First-principles data

| crystal | symmetry | system | theory | remark | result | experimental value |
|---|---|---|---|---|---|---|
| tetragonal V₅Cr₂Hg₂ | No. 139 | - | DFT-r2SCAN | - | volume 15.3 Å³/atom | - |
| orthorhombic Ta₃Ru₈Sn₅ | No. 65 | - | DFT-r2SCAN | - | density 12.55 g/cm³; energy above competing phases 27 meV/atom; cohesive energy 5.92 eV/atom; states at Fermi level 0.33 per eV per atom | - |
| rhombohedral Lu₈Zr₇N₆ | No. 166 | Vac_N (q = 0) center, μ_N at the N-rich limit | DFT-r2SCAN | - | formation energy 4.76 eV | - |
| monoclinic Mg₄In₃₄CrSnN₄₀ | No. 6 | (310) surface, spin-unpolarized | DFT-r2SCAN | - | surface energy 1.45 J/m2 | - |
| orthorhombic cesium tetrachloromercurate | No. 62 | - | r²SCAN+rVV10 | - | calculated band gap 3.35 eV | - |
| Ta3GeSi5 | C2 | - | DFT-r2SCAN | - | volume 14.7 Å³/atom | - |
| Sr2ZrTiN4 | P4/nmm | - | DFT-r2SCAN | - | formation energy -1.57 eV/atom | - |
| AlWO3(OH)3 | P63 | - | r²SCAN+rVV10 | - | bulk modulus 63 GPa | - |
| hexagonal KNb₁₂C₈Se₈ | No. 194 | (0001) surface | DFT-r2SCAN | - | work function 2.32 eV | - |
| trigonal CuHf₂BTe₂ | No. 156 | - | DFT-r2SCAN | - | formation energy -0.58 eV/atom | - |
| monoclinic AgCdAlTe₃ | No. 8 | (010) surface | r²SCAN+rVV10 | - | surface energy 0.37 J/m2 | - |
| Y2ZnSe4 | Cmcm | - | r²SCAN+rVV10 | - | volume 28.1 Å³/atom | - |
| RhAg12Au7Zn8 | R3m | (0001) surface | DFT-r2SCAN | - | surface energy 0.87 J/m2 | - |
| tetragonal VAlSi₁₀C₁₂ | No. 111 | - | DFT-r2SCAN | - | calculated band gap 1.64 eV | - |
| Zn2Fe3(SeO4)6 | P-1 | - | r²SCAN+U | the magnetic order is undecided | net magnetic moment 0.40 μB/atom | - |
| Nd6LuMg22 | R3m | no spin | DFT-r2SCAN | - | volume 26.1 Å³/atom | - |
| pyrochlore samarium zirconate | - | (110) surface | DFT-r2SCAN | - | surface energy 1.40 J/m2 | - |
| orthorhombic HfSn₃O₈ | No. 31 | - | DFT-r2SCAN | - | density 7.51 g/cm³; energy above competing phases 11 meV/atom; cohesive energy 5.58 eV/atom | - |
| hexagonal CaTa₂O₄ | No. 187 | - | DFT-r2SCAN | - | formation energy -2.87 eV/atom | - |
| triclinic PbBi₅O₇(NO₃)₄F | No. 1 | - | optB86b-vdW | - | volume 13.0 Å³/atom | - |
| monoclinic LiRh₃O₆ | No. 12 | - | SCAN | the magnetic order is undecided | net magnetic moment 0.00 μB/atom | - |
| triclinic CuMgTeSe₃O₁₀ | No. 2 | - | r²SCAN+U+rVV10 | - | calculated least direct gap 1.93 eV | - |
| rhombohedral MgZr₂TiC₂N₂ | No. 166 | - | DFT-r2SCAN | - | density 5.51 g/cm³; energy above competing phases 69 meV/atom; cohesive energy 6.56 eV/atom; states at Fermi level 0.11 per eV per atom | - |
| monoclinic Hf₂TiO₆ | No. 14 | - | DFT-r2SCAN | - | density 8.32 g/cm³; energy above competing phases 18 meV/atom; cohesive energy 7.45 eV/atom | - |
| trigonal Hf₈Ti₂₄CuC₂₀S₁₆ | No. 156 | (0001) surface, slab: large | DFT-r2SCAN | - | adsorption energy of O by r2SCAN 2.07 eV | - |
| B20 NiSi | P213 | - | r²SCAN, from the Fermi surface | - | mean plasma frequency 2.87 eV | NiSi (Pnma): plasma energy = 3.8 eV (Drude fit to optical constants) |
| monoclinic tantalum ditelluride | No. 12 | - | r²SCAN+D4 | - | mean surface energy of the equilibrium shape 0.36 J/m²; share of the equilibrium shape on its main form of face 33 %; flatness of the equilibrium shape 1.91; elongation of the equilibrium shape 1.17; sphericity of the equilibrium shape 0.84; formation energy of a 5 nm particle -0.325 eV per atom | - |
| tetragonal ordered Sr₀.₇₅Ca₀.₂₅O₂ | No. 123 | (103) surface | DFT-r2SCAN | perhaps lowered by a distortion | surface energy 0.57 J/m2 | - |
| KIrGe | P4/nmm | - | r²SCAN+rVV10 | - | volume 23.5 Å³/atom | - |
| hexagonal Th₃MnSi₅ | No. 189 | - | DFT-r2SCAN | - | bulk modulus 109 GPa | - |
| tetragonal Cs₃Ir₂Ge₂ | No. 139 | - | r²SCAN+rVV10 | - | volume 42.2 Å³/atom | - |
| hexagonal TiMo₃N₄ | No. 186 | - | DFT-r2SCAN | - | density 8.18 g/cm³; energy above competing phases 85 meV/atom; cohesive energy 5.89 eV/atom; states at Fermi level 0.60 per eV per atom | - |